How well do first-principles methods describe NaPbB5O9 (P21/c)?

### Volume
| source | value | notes |
|---|---|---|
| r²SCAN | 11.07 Å³/atom | calculated |
| experiment | 11.02 Å³/atom | 296 K, diffraction |